Simulation summary

DFT-PBEsol run on WO3 [P-421m] finished: cell volume per atom = 13.8 A^3/atom; vs observed: WO3 (P21/c): volume = 13.24 Å³/atom (diffraction)
MACE-MPA-0+D3(BJ) (machine-learned potential) run on γ-GaSe [R3m], +1.5% biaxial strain in the (0001) plane finished: cell volume per atom = 25.1 A^3/atom; vs observed: unstrained GaSe (P63/mmc): volume = 24.13 Å³/atom (diffraction)
DFT (LDA) run on MnFe3 [P-6m2] finished: cell volume per atom = 9.7 A^3/atom
rev-vdW-DF2 run on In3GaSe2S2 [R3m] finished: cell volume per atom = 26.9 A^3/atom
DFT-PBEsol run on Ni10Zn3Si3 [Amm2], +1.5% biaxial strain in the (010) plane finished: cell volume per atom = 11.0 A^3/atom
DFT (r2SCAN) run on Pu2C3-type Y2C3 finished: cell volume per atom = 14.0 A^3/atom
DFT (LDA) run on Mo3Zr2N5 [R-3m] finished: cell volume per atom = 10.4 A^3/atom
MACE-MPA-0 (machine-learned potential) run on HfZr3O8 [C222], +1.5% biaxial strain in the (001) plane finished: cell volume per atom = 15.0 A^3/atom
EAM (force field) run on W3Ta3PtAg [Pmmm], biaxially strained by -2.25% in the (001) plane (remark: doubtful: it relaxed to a cell whose proportions differ from the given one's by over 8%) finished: cell volume per atom = 16.7 A^3/atom
optB88-vdW run on RuPtIr2Si8 [P2/m], external pressure of 2.5 GPa finished: cell volume per atom = 15.6 A^3/atom
DFT (r2SCAN) run on YScAl2O6 [I-42m] finished: cell volume per atom = 9.7 A^3/atom
r²SCAN+D3(BJ) run on PbSnBr6 [P312] finished: cell volume per atom = 35.9 A^3/atom
GFN1-xTB (tight binding) run on V2TaTiC4 [P2/c], biaxially strained by -0.75% in the (100) plane (remark: doubtful: it relaxed to a cell whose proportions differ from the given one's by over 8%) finished: cell volume per atom = 8.2 A^3/atom
GFN1-xTB (tight binding) run on B6N5Sb [Cm] finished: cell volume per atom = 7.8 A^3/atom
DFT-PBE run on WC-type MoN [P-6m2], uniaxial strain ε = -2% along [1-100] finished: cell volume per atom = 10.0 A^3/atom; vs observed: unstrained MoN (P63mc): volume = 10.01 Å³/atom (diffraction)
PET-OMAD-S (machine-learned potential) run on KCuH3 [I4/mcm], biaxially strained by +1.5% in the (001) plane finished: cell volume per atom = 11.4 A^3/atom
MACE-MPA-0 (machine-learned potential) run on Mg2AsI [R3m], uniaxial strain ε = +3% along [11-20] finished: cell volume per atom = 32.4 A^3/atom
SevenNet-l3i5 (machine-learned potential) run on Ti3WCo8 [R3m] finished: cell volume per atom = 12.2 A^3/atom
DFT (r2SCAN) run on Pd4Se [P-42_1c], biaxially strained by -0.5% in the (001) plane finished: cell volume per atom = 15.8 A^3/atom
MS2 run on zinc-blende CdS [F-43m] finished: cell volume per atom = 25.3 A^3/atom; vs observed: volume = 24.81 Å³/atom (diffraction)
DFT-PBE run on gamma-MoC finished: cell volume per atom = 10.4 A^3/atom
DFT (r2SCAN) run on NiAl7 [C2/m], biaxially strained by -1.5% in the (001) plane finished: cell volume per atom = 14.6 A^3/atom
PET-OMAD-S (machine-learned potential) run on ordered Mg0.5Zn0.5Te [P-4m2], biaxially strained by +2.4% in the (110) plane finished: cell volume per atom = 31.1 A^3/atom
PET-OMat-S (machine-learned potential) run on CdSnN2 [P-4m2] finished: cell volume per atom = 16.1 A^3/atom